K4OI2 (space group I4/mmm, No. 139)
functional: MS-PBEl
volume per atom: 37.9 Å³/atom

AuBa2Sb (space group P4/mmm, No. 123)
functional: DFT (PBEsol)
volume per atom: 33.5 Å³/atom

HgIn2LaSi (space group I4mm, No. 107)
functional: BLYP
remark: doubtful: it relaxed to a cell whose proportions differ from the given one's by over 8%
volume per atom: 28.6 Å³/atom

SnZn2S4 (space group I-4, No. 82)
functional: r2SCAN meta-GGA
static dielectric constant: 9.0

Ag2ScF5 (space group Immm), at 6 GPa
functional: r2SCAN meta-GGA
remark: without LO-TO splitting
highest Γ-point phonon frequency: 559 cm^-1

anatase TiO2, uniaxially strained by +1.6% along [001]
functional: DFT (PBEsol)
strain energy per atom: 0.939 meV/atom
σ (uniaxial, tension positive): 1.661 GPa

ordered Cs1.5KLi0.5Sb (space group R-3m, No. 166)
functional: r2SCAN meta-GGA
hole effective mass (harmonic mean over directions): 1.537 m₀

GaAl2N3 (space group P4/nmm), -2.4% biaxial strain in the (110) plane
functional: HSE06 hybrid DFT
calculated minimum direct band gap: 3.792 eV
expt.: GaAl2N3 (alloy, P63mc): band gap = 4.87 eV (film, optical transmittance and reflectance)